Compound	Symmetry	System	Theory	Remark	Highest-frequency Γ mode without LO–TO splitting [cm-1]	lab value
Cu-Ce-Bi compound Cu3CeBi2	P-3m1	-	DFT (PBEsol)	without LO-TO splitting	155	-
zirconium silicide (Zr2Si)	I4/mcm	biaxially strained by -1.6% in the (001) plane	DFT (r2SCAN)	without LO-TO splitting	354	-
Cu2LaLuO2S2	P4mm	-	DFT (r2SCAN)	without LO-TO splitting	516	-
Hf2N2Se	P63/mmc	-	DFT (LDA)	without LO-TO splitting	637	-
Ta-Cu-Ga compound TaCuGa2	P4/mmm	-	DFT (r2SCAN)	without LO-TO splitting	242	-
C3GeMoTi	P3m1	biaxially strained by -0.8% in the (0001) plane	PET-MAD-S 1.6 (machine-learned potential)	without LO-TO splitting	745	-
potassium magnesium antimonide (KMg4Sb3)	R-3m	-	MACE-MPA-0+D3(BJ) (machine-learned potential)	without LO-TO splitting	290	-
I5PRb2	I4mm	-	BLYP+D3(BJ)	without LO-TO splitting	310	-
wolframite-type InVO4	P2/c	+3% biaxial strain in the (001) plane	DFT (r2SCAN)	without LO-TO splitting	796	unstrained InVO4 (Cmcm): highest zone-centre phonon = 918 cm⁻¹ (Raman)
calcium magnesium arsenide (CaMg5As4)	P-3m1	-	MACE-MPA-0 (machine-learned potential)	without LO-TO splitting	266	-
Sc-Co-Ga compound Sc2Co3Ga	R-3m	P = 10 GPa	optPBE-vdW	without LO-TO splitting	378	-
Ru-Al compound Ru3Al	Fm-3m	-	hybrid DFT (HSE06)	without LO-TO splitting	310	-